Task: estimate the DFT-r2SCAN result for rock salt FeO.
Answer: spin moment of Fe 3.47 μB
Measurements on it find an ordered moment of 4.03 μB (for Fe, for the composition Fe₀.₉₉O, at 8 K, by neutron diffraction, on a powder).

Task: estimate the DFT-HSE06 result for tetragonal Fe2B.
Answer: spin moment of Fe 2.92 μB
In the lab, it shows an ordered moment of 1.9 μB (tetragonal CuAl2-type, for Fe).

Q: What does vdW-DF2 give for theta-Fe3C?
A: The spin moment of Fe is 1.92 μB.

Q: What does rVV10 give for gillespite (BaFeSi4O10)?
A: The spin moment of Fe is 3.30 μB.